Calculated properties

formula, space group, case, method, remark, result, experiment
orthorhombic CoSn4, Ccce, "(110)-oriented surface, thickness t = 10.9 Å", HSE, -, DOS within ~0.2 eV of E_F 0.308 states/eV per atom, -
Cd3ZnS3Te, Cm, "(010) surface, 8.3 Å film", r²SCAN, -, calculated minimum direct band gap 2.215 eV, -
Li2MnF5, P-1, "Cl substituting for F (next to 2 Li and 2 Mn), 1 in 20", PBEsol+U, -, calculated width of the largest electronic gap close to E_F 2.064 eV; calculated energy of the lowest unoccupied state relative to the highest occupied state 2.064 eV, -
Ir7In, Fm-3m, "neutral B interstitial, 32-atom cell, Ir-rich", vdW-DF3-opt2, doubtful: it includes the strain energy of another functional's geometry, ΔE_f 1.07 eV, -
monoclinic AgBi2O3F, P21/m, "V_O× (next to 3 Bi), 28-atom supercell", r²SCAN, -, average displacement of first-nearest-neighbor atoms away from the defect site -0.084 Å; max. displacement of host atoms 0.361 Å, -
tetragonal ordered Hf0.2Zr0.8Zn, P4/mmm, "(110)-oriented surface, thickness t = 9.3 Å", r2SCAN+SOC, -, E_vac − E_F 4.11 eV, -
monoclinic Ba6NO3F2, C2/m, "(010)-oriented surface, thickness t = 5.9 Å", r²SCAN, -, E_surf 0.50 J/m2, -
RbNaTa2O6, P4/mmm, "neutral O vacancy (2-fold site), 30-atom cell, from the pure elements", r²SCAN, -, ΔE_f 6.35 eV, -
monoclinic InGa3Al3N7, Cm, -, r²SCAN, -, hole effective mass m_h* harmonically averaged over directions 0.771 m_0; mixing energy relative to In4Al3N7 and Ga4Al3N7 in the Imm2 structure 13.85 meV per atom, -
CaSb2O4, C2/m, "neutral O vacancy (site 4 of 4), 28-atom cell, from the pure elements", DFT-LDA, doubtful: it includes the strain energy of another functional's geometry, ΔE_f 4.39 eV, -
rhombohedral Al6C3N2, R-3m, "Se_N, site fraction 1/8", HSE, doubtful, total spin magnetic moment of the cell 0.500 μ_B; max. atomic spin moment m_s 0.016 μ_B, -
monoclinic NaHClBr, Cm, "(010)-oriented surface, thickness t = 6.6 Å", PBEsol+D3(BJ), doubtful: it includes the strain energy of another functional's geometry, E_surf 0.28 J/m2, -
hexagonal La3RhAl3Sn2, P-62m, "(10-10)-oriented surface, thickness t = 19.3 Å", r2SCAN+SOC, -, DOS within ~0.2 eV of E_F 0.457 states/eV per atom, -
GeGaSbSe, -, "Au_Ge in a sheet, site fraction 1/9", r²SCAN, -, cell length a 3.923 Å; thickness d from the bottommost to the topmost atom 4.975 Å; ⟨d⟩ from the doped site to its 4 NNs 2.644 Å; relative change in area per atom -1.874 %, -
delafossite CuAlO2, R-3m, "Pb substituting for Cu, 11.1% Pb", HSE, -, calculated energy of the lowest unoccupied state relative to the highest occupied state 0.000 eV, -
ZrAg2, I4/mmm, "(100) surface, 8.8 Å film", TM, -, calculated E_g 0.00 eV, -
monoclinic Ba2MnB2O6, C2/m, "(100)-oriented surface, thickness t = 12.5 Å", r²SCAN, not the ground state, max. atomic spin moment m_s 4.412 μ_B, -
orthorhombic ZrCuGa, Pnma, "(100)-oriented surface, thickness t = 9.7 Å", GGA-PBEsol, -, DOS within ~0.2 eV of E_F 0.934 states/eV per atom, -
Pd5SnSe, P4/mmm, -, HSE, -, DOS within ~0.4 eV of E_F 0.448 states/eV per atom, -
wurtzite-stannite Cu2CdGeS4, Pmn21, "Au substituting for Cd, 25% Au", HSE, -, calculated width of the largest electronic gap close to E_F 1.610 eV; calculated energy of the lowest unoccupied state relative to the highest occupied state 0.000 eV, "undoped Cu2CdGeS4 (Pmn21): band gap 2.04 eV (powder, external quantum efficiency edge)"
orthorhombic Ca2Pd3, Cmce, -, GGA-PBEsol, -, volume 20.6 Å^3/atom, -
rhombohedral CsRbSn2O3, R-3m, "S_O, site fraction 1/12", HSE, -, calculated width of the largest electronic gap close to E_F 1.664 eV; calculated energy of the lowest unoccupied state relative to the highest occupied state 1.664 eV, -
orthorhombic ordered Ga0.4Al0.6N, Imm2, "Cd_Ga, site fraction 1/10", r²SCAN, -, total spin magnetic moment of the cell 1 μ_B; max. atomic spin moment m_s 0.276 μ_B, -
hexagonal CaPt6B2, P6/mmm, "(10-11)-oriented surface, thickness t = 7.2 Å", HSE, -, calculated E_g 0.00 eV, -